[RPBE] Br3Li6N (space group Fm-3m): computed smallest direct gap = 2.546 eV
[HSE06@PBE] MgCdZn4O6 (space group Cm): computed smallest direct gap = 2.342 eV
[HSE06+D3(BJ)] Mg3ZnO4 (space group P4/mmm): computed smallest direct gap = 5.312 eV
[r2SCAN+rVV10] CdHgI4 (space group P-4m2): computed smallest direct gap = 1.858 eV
[LDA] rutile GeO2 (space group P42/mnm), +4.5% shear strain between [100] and [001]: computed smallest direct gap = 1.265 eV [observed: unstrained GeO2 (rutile, P42/mnm): band gap = 4.68 eV (10 K, optical absorption)]
[PBE0@PBE] rutile-type O2Si, uniaxial strain ∥ [110]: +4.5%, transverse dimensions constant: computed smallest direct gap = 7.591 eV [observed: unstrained O2Si (P42/mnm): optical gap = 8.75 eV (single crystal, 290 K, optical absorption threshold)]
[HSE06] GeMgN2 (space group P3m1), +0.8% [0001] uniaxial strain: computed smallest direct gap = 1.200 eV [observed: GeMgN2 (Pna21): band gap = 4.28 eV (film, optical transmittance)]
[vdW-DF2] AlLuO6Sc2 (space group P-6m2): computed smallest direct gap = 3.605 eV
[LDA] A-La2O3, +1.5% [1-100] uniaxial strain: computed smallest direct gap = 3.812 eV [observed: La2O3 (C-form, Ia-3): optical gap = 5.6 eV (film, onset of strong absorption, UV absorption edge)]
[HSE06@PBE] Y3InGa3AlN8 (space group Pm), +1% uniaxial strain along [001]: computed smallest direct gap = 2.659 eV
[PBEsol0] wurtzite CdS: computed smallest direct gap = 2.434 eV [observed: band gap = 2.4 eV (bulk)]
[HSE06@PBE] AgLiNbO6Ta (space group R3): computed smallest direct gap = 4.094 eV
[BLYP] Mg2ZnO3 (space group P-3m1), -1% biaxial strain in the (0001) plane: computed smallest direct gap = 2.420 eV
[LDA] RbSrClI2 (space group P4/mmm), at 4 GPa: computed smallest direct gap = 3.667 eV
[PBEsol] Sr2HfPbO6 (space group Fm-3m), at 5 GPa: computed smallest direct gap = 3.045 eV
[HSE06@PBE] O6Si2Sn (space group C2), at 1.5 GPa: computed smallest direct gap = 5.547 eV